Calculated properties

Experiment gives Cd2CaSb2 (P-3m1) a volume of 28.44 Å³/atom (diffraction). We ran r²SCAN+rVV10 on Cd₂CaSb₂ (P3̄m1) and found that its V/N is 28.4 Å^3/atom.
We ran the study of doping limits (r²SCAN, against HSE06's band edges) on GaCuCl₄ (P4̄2c) and found that its p-type pinning level E_pin − E_VBM is -0.11 eV and its depth of the n-type pinning level below the bottom of the conduction band is 2.15 eV.
We ran BEEF-vdW on ordered Ba₀.₅Sr₀.₅Al₃ (Amm2) and found that its magnetic moment per atom is 0.00 μB/atom.
When the (0001) Al₃Ca₄Si₃ surface (P3̄m1) is calculated with r2SCAN, the E_surf is 0.30 J/m².
Measurements on HfGeO4 (I41/a) find a volume of 10.34 Å³/atom (diffraction). We ran r2SCAN on HfGeO4 (I41/a) and found that its V/N is 10.3 Å^3/atom.
We ran r2SCAN on the (001) Ru₂BaAsP surface (P4/mmm) and found that its WF is 1.41 eV.
We ran r²SCAN+rVV10 on SnGe₂O₆ (P4₂/mnm) and found that its V/N is 10.1 Å^3/atom.
We ran PBEsol on Si: the Si(001) surface with 2 N and 2 H added, structure 6a254e and found that its total energy change from the initial state is 0.12 eV.
We ran r2SCAN on RhVSb (Pnma) and found that its magnetic moment per atom is 0.00 μB/atom.
When Al₄IrLaSi₂ (P4/mmm) is calculated with r2SCAN, the calculated band-gap energy is 0.00 eV.
When D022-Ga₃Ti is calculated with r²SCAN+rVV10, the magnetic moment per atom is 0.00 μB/atom.
We ran PET-MAD, on a structure that it relaxed and DFT didn't on the (011̄2) SnCuNi₃Tb surface (R3m) and found that its carbon adatom adsorption energy E_ad predicted by an ML potential on its own relaxed structure is 2.47 eV, its oxygen adatom adsorption energy E_ad predicted by an ML potential on its own relaxed structure is -0.63 eV and its adsorption energy of C relative to that of O from a machine-learned potential (structures relaxed with the same potential) is 3.10 eV.
When the (111) Rh₃ThB surface (Pm3̄m) is calculated with r²SCAN+rVV10, the E_surf is 2.25 J/m².
We ran the study of a defect (r²SCAN, against HSE06's band edges) on Hᵢ in PdRb₂H₆ (Fm3̄m) and found that its mid-gap defect formation energy in the most favourable chemical-potential limit is 0.70 eV.
When UOS (P4/nmm) is calculated with PET-OMat, on slabs that it relaxed and DFT didn't, the area-weighted surface energy ⟨γ⟩ from the Wulff construction (MLIP-relaxed slabs, no DFT relaxation) is 0.60 J/m², the Wulff area fraction of the predominant crystal form, from slabs optimized solely with a machine-learned interatomic potential is 48 %, the flatness of the Wulff construction from ML-relaxed slabs without DFT relaxation is 1.93, the elongation of the equilibrium crystal habit, based on surface slabs optimised with a machine-learned potential alone is 1 and the Wulff shape sphericity from slabs relaxed only with a machine-learned potential is 0.83.
We ran PBEsol on HfO2: the (−111) surface of monoclinic HfO2 with 2 Cl, 2 F and 2 H added, structure 52a671 and found that its total energy change from the initial state is 0.24 eV.
Experiment gives Ni3Si (Pm-3m) a formation enthalpy of -149.1 kJ/mol (298 K). We ran PBE on β1-Ni₃Si and found that its formation energy is -0.46 eV/atom.
We ran r2SCAN on Oᵢ in PtIrZr (Pnma) and found that its binding energy E_b of one inserted O atom is 1.99 eV, its ΔV on adding one O atom is 8.9 Å^3 and its ΔM_tot of the cell on adding one O atom is 0.00 Bohr magnetons.
When the (131) Sn₂NiNd surface (Cmcm) is calculated with learned potential, on a structure that it relaxed and DFT didn't, the hydrogen adatom adsorption energy E_ad predicted by an ML potential on its own relaxed structure is -0.12 eV, the CH₃ adsorption energy from relaxation with a machine-learned potential is 0.63 eV and the ΔE_H* − ΔE_CH₃* (ML potential, structure optimized with the same potential) is -0.75 eV.
When NaCl-type LaO is calculated with PBE, the formation energy is -2.82 eV/atom.
When GaSb grown at 520 °C (anion share 0.5) with Be at a doping level of 10^18.1 cm⁻³ is calculated with r²SCAN, the decimal logarithm of the hole number density per cubic centimetre is 18.27, the acceptor ionization energy is 0.00997 eV and the supersaturation Δμ is -0.615 eV.
When Ga₁₅AlO₃₂H₁₆ (P2) is calculated with HSE06, the calculated band-gap energy is 5.29 eV.
When Zn₂Ir₂Ce (I4/mmm) is calculated with r2SCAN, the D_calc is 11.80 g/cm³, the energy relative to competing phases is 109 meV/atom, the E_coh is 4.73 eV/atom and the DOS at E_F is 0.67 per eV per atom.
When the (001) Al₄Ir₄Ba surface (P4/nmm) is calculated with r2SCAN, the WF is 1.85 eV.
When NaLa (P-3m1) is calculated with r2SCAN, the magnetic moment per atom is 0.00 μB/atom.
When Rb2K2In2O3 (P-1) is calculated with optB86b-vdW, the formation energy is -1.23 eV/atom.
We ran r2SCAN on Nb₆TiS₈ (P2/m) and found that its D_calc is 5.77 g/cm³, its energy relative to competing phases is 44 meV/atom, its E_coh is 5.68 eV/atom and its DOS at E_F is 0.38 per eV per atom.
We ran PBEsol on Si(111) terminated with 2/3 Br and 1/3 NC (remark: counted from the hydrogen-terminated face) and found that its Δ(surface stress) is -0.284 N/m.
When methoxytris(dimethylamino)silane (220 °C) is calculated with B3LYP-D3(BJ), the energy change for the reaction on oxide is -0.82 eV.
We ran PBEsol on AlN: AlN with 3 H added, in charge state +1, structure 331a74 and found that its total energy change from the initial state is 0.00 eV.
We ran r2SCAN on Rh₂LaB₂C (I4/mmm) and found that its V/N is 13.0 Å^3/atom.
We ran PBE phonon scattering with HSE06-matched bands in an energy-diffusion equation on a 1.4-micron GaIn₃P₄ layer with 2.2E16/cm³ doping and found that its electron drift velocity at the breakdown field is 0.529 10⁷ cm/s.